DFT results

[r2SCAN] AuAs2 (space group C2/c): volume per atom = 21.9 Å^3/atom
[r2SCAN] intermetallic YTiCo2 (space group P4/mmm): volume per atom = 16.1 Å^3/atom
[r2SCAN] HfTiO4 (space group Cmmm): volume per atom = 11.5 Å^3/atom
[r2SCAN] intermetallic Y2Pd2Bi (space group P4/mbm): volume per atom = 22.7 Å^3/atom
[r²SCAN+rVV10] C32H26CuN8O10 (space group P-1): volume per atom = 9.8 Å^3/atom
[r2SCAN] cesium tetrafluoridobromate(III) (space group C2/c): volume per atom = 21.3 Å^3/atom
[r2SCAN] Ca6Si2O (space group P21/c): volume per atom = 24.9 Å^3/atom
[r2SCAN] intermetallic Mg2AgZn6 (space group C2/m): volume per atom = 16.2 Å^3/atom
[r2SCAN] intermetallic Tm3Cu4Sn4 (space group Immm): volume per atom = 19.9 Å^3/atom; vs experimental value: Tm3Cu4Sn4 (C2/m): volume 19.97 Å³/atom (diffraction)
[r²SCAN+rVV10] TlScGeCl6 (space group P312): volume per atom = 29.0 Å^3/atom
[r²SCAN+U] titanium(IV) sulfite (space group P21/c): volume per atom = 13.2 Å^3/atom
[r²SCAN+U] yttrium iron iridium oxide YFeIrO6 (space group P-31c): volume per atom = 11.6 Å^3/atom